First-principles data

With DFT-r2SCAN, we obtain for LaHgHfAs3 (space group P21/m, #11) a cell volume per atom of 23.5 Å³ per atom. Calculations on BiSc3S2Te4 (space group R3m, #160) with HSE06+D3(BJ) yield a cell volume per atom of 26.5 Å³ per atom. With DFT-HSE06, we obtain for TaVWRu (space group P4mm, #99) (uniaxial [110] strain of -1.5%) a cell volume per atom of 14.9 Å³ per atom. Calculations on Ba2AuP (space group Fm-3m, #225) ((111) biaxial strain, ε = -1.5%) with PBEsol+D3 yield a cell volume per atom of 28.3 Å³ per atom. With DFT (LDA), we obtain for Zr5MoN6 (space group P-3m1, #164) a cell volume per atom of 11.3 Å³ per atom. With GAM, we obtain for CaTlO6Br (space group P312) a cell volume per atom of 14.1 Å³ per atom. Calculations on In5Al2GaN8 (space group Cm, #8) with DFT-PBEsol yield a cell volume per atom of 13.6 Å³ per atom. Calculations on NaRb2TeF (space group P4/mmm, #123) with PBEsol+D3 yield a cell volume per atom of 28.8 Å³ per atom. With PET-OMat-S (machine-learned potential), we obtain for HfNb2Mo3 (space group Cmmm) a cell volume per atom of 17.4 Å³ per atom. With HISS, we obtain for Pd2Ge (space group P4/nmm, #129) a cell volume per atom of 15.2 Å³ per atom. Calculations on YNaSTe (space group Cmmm, #65) with DFT-PBEsol yield a cell volume per atom of 25.7 Å³ per atom. In experiments on unstrained RbScO2 (P63/mmc), the volume is 14.63 Å³/atom (diffraction). With DFT-r2SCAN, we obtain for RbScO2 (space group P63/mmc, #194) (uniaxial [1-100] strain of -1%) a cell volume per atom of 14.5 Å³ per atom. With DFT-HSE06, we obtain for cubic double perovskite Sr2AlTaO6 (uniaxial [001] strain of -2.4%) a cell volume per atom of 11.6 Å³ per atom. With Tersoff (force field), we obtain for Ge3Si5 (space group P-4m2) (+1.2% biaxial strain in the (110) plane) a cell volume per atom of 21.2 Å³ per atom. With B3LYP, we obtain for ZnB2O4 (space group Cccm, #66) a cell volume per atom of 8.5 Å³ per atom. Calculations on Ba2ZnAl7 (space group P-4m2) with DFT-r2SCAN yield a cell volume per atom of 23.4 Å³ per atom. Calculations on LaGeN2F (space group Cmcm, #63) (uniaxial [100] strain of -2.4%) with DFT-PBEsol yield a cell volume per atom of 15.1 Å³ per atom. With HISS, we obtain for L12 AuNi3 a cell volume per atom of 12.6 Å³ per atom. Calculations on Nb2CrRu (space group Fm-3m, #225) with DFT-PBEsol yield a cell volume per atom of 14.9 Å³ per atom. With DFT-r2SCAN, we obtain for LiAuO2 (space group C2/m, #12) a cell volume per atom of 11.2 Å³ per atom. With HISS, we obtain for Mg3Nb2O8 (space group C2/m, #12) (uniaxial [001] strain of -4.5%) a cell volume per atom of 11.4 Å³ per atom. Experimentally, unstrained Ca2SiO4 (P21/c) has a volume of 12.32 Å³/atom (diffraction). With r²SCAN+D4, we obtain for K2NiF4-type Ca2SiO4 (uniaxial [110] strain of +2.4%) a cell volume per atom of 10.7 Å³ per atom. With rVV10, we obtain for NaGaP2Se3S3 (space group P1, #1) a cell volume per atom of 23.5 Å³ per atom. Calculations on AuPt2Zn (space group I-4m2, #119) ((001) biaxial strain, ε = -1%) with r²SCAN+D3(BJ) yield a cell volume per atom of 15.1 Å³ per atom. Calculations on Ru2O3 (space group R-3c, #167) with DFT-r2SCAN yield a cell volume per atom of 10.5 Å³ per atom. Calculations on ZrNbAl (space group I4/mmm) with DFT-HSE06 yield a cell volume per atom of 19.3 Å³ per atom. Calculations on VCrSe4 (space group P2/m, #10) with rVV10 (remark: doubtful) yield a cell volume per atom of 20.8 Å³ per atom. When BiSeI (Pnma) is measured, the volume is 32.34 Å³/atom (293 K, diffraction). Calculations on BiSeI (space group P63mc) with vdW-DF-cx yield a cell volume per atom of 34.1 Å³ per atom. Calculations on MgHgSe2 (space group I-42d, #122) (uniaxial [001] strain of +1%) with DFT-PBEsol yield a cell volume per atom of 27.5 Å³ per atom. Calculations on Zr4AuAlN2 (space group P-6m2) with DFT-r2SCAN yield a cell volume per atom of 16.5 Å³ per atom. With DFT (LDA), we obtain for NaLi2PBr6 (space group R-3, #148) a cell volume per atom of 23.9 Å³ per atom. With DFT-PBEsol, we obtain for Ba2S3 (space group Cmc21, #36) a cell volume per atom of 28.2 Å³ per atom.